Formula  Space group  Case  Functional  Remark  Result  lab value
Be2STe  I-42d  +3.6% biaxial strain in the (001) plane, other dimensions held  HSE  -  calculated smallest direct gap 2.888 eV  -
Ga2InBAs4  R3m  -0.8% equibiaxial strain in (0001)  r²SCAN  -  unit cell dimension a 3.908 Å; c 39.22 Å; density ρ 5.423 g/cm^3; average nearest-neighbor distance 2.332 Å; min. In–1NN distance 2.532 Å; longest In–X distance (X = first-shell neighbor) 2.609 Å  -
Mg2CdZnSe4  Cm  -  HSE  -  min. optical phonon freq. at Γ (imag. as negative) 44.24 cm-1  -
InAsO2  R-3m  -  r2SCAN-L  -  volume 14.8 Å3/atom  -
Ta2BaS6  P-31m  -  r²SCAN  -  volume 26.6 Å3/atom  -
HfIrCu  Cmcm  -1.5% biaxial strain in the (010) plane  GGA-PBEsol  -  min. optical phonon freq. at Γ (imag. as negative) 84.89 cm-1  -
LaTaO4  I41/a  -  GGA-PBEsol  -  volume 13.8 Å3/atom  LaTaO4 (Cmc21): volume 13.63 Å³/atom (diffraction)
Be2Li2PAs  P-6m2  -  PET-OMat-S (machine-learned potential)  -  G_VRH 36.74 GPa; isotropic Young's modulus in the Voigt–Reuss–Hill (VRH) scheme 88.68 GPa; C11 192.3 GPa; C12 47.67 GPa; C13 15.31 GPa; C33 41.20 GPa  -
MoW2GeC4  P3m1  -0.5% equibiaxial strain in (11-20)  mBEEF  -  electronic density of states near the Fermi level (within about 0.2 eV) 0.503 states/eV per atom  -
Au2Ge2BiSb  Pm  -  HSEsol  doubtful: it relaxed to a cell whose proportions differ from the given one's by over 8%; without LO-TO splitting  highest-frequency Γ mode without LO–TO splitting 162 cm-1  -
HfCu2Ba2SeS4  C2/m  -  MACE-MPA-0 (machine-learned potential)  -  heat of formation -1.39 eV atom⁻¹  -
CaGa2O4  Cmcm  -  DFT-LDA  -  calculated electronic band gap 2.57 eV  -
Zn2Pd  P-3m1  -  RPA@r2SCAN  -  heat of formation -0.29 eV atom⁻¹  -
MoRuNb2  Pmmm  -  DFT-LDA  -  electronic density of states near the Fermi level (within about 0.2 eV) 0.744 states/eV per atom; average Fermi velocity 4.258 10⁵ m/s  -
Sr2K2AsPO8  Amm2  -  HSE  -  calculated electronic band gap 5.88 eV  -
V2ScB6  P6/mmm  -  r²SCAN  -  electronic density of states near the Fermi level (within about 0.2 eV) 0.296 states/eV per atom  -
PdLaGe2Si  I4mm  +1% equibiaxial strain in (100)  r²SCAN  -  c 9.849 Å; density ρ 7.052 g/cm^3; average nearest-neighbor distance 2.609 Å; min. Ge–1NN distance 2.508 Å; longest Ge–X distance (X = first-shell neighbor) 2.635 Å; ε_zz (z normal to the (100) plane) -1.230 %  -
SrCoO6Cl  P312  -  GGA-PBEsol  -  heat of formation -0.87 eV atom⁻¹  -
AlGa2ScN4  Amm2  uniaxial [100] strain of +0.75%  GW (G₀W₀@r2SCAN)  -  calculated smallest direct gap 4.074 eV  -
Fe2SnGe  Fm-3m  on the lattice of Fe2AlGe  DFT-LDA  -  electronic density of states near the Fermi level (within about 0.2 eV) 0.574 states/eV per atom; average Fermi velocity 2.029 10⁵ m/s; maximum site-projected spin moment 0.000 μ_B  -
MgCdGe2P4  I-4  on the lattice of MgCdSi2P4  GGA-PBEsol  -  calculated electronic band gap 1.22 eV  -
Ga3In4P3As4  R3m  uniaxial [0001] strain of -1.5%  HSE  -  calculated electronic band gap 0.76 eV  -
Au3PdPt2  P-3m1  -  r²SCAN  -  volume 16.2 Å3/atom  -
Sn3Pb3S2Se4  C2  -  GGA-PBEsol  -  volume 26.4 Å3/atom  -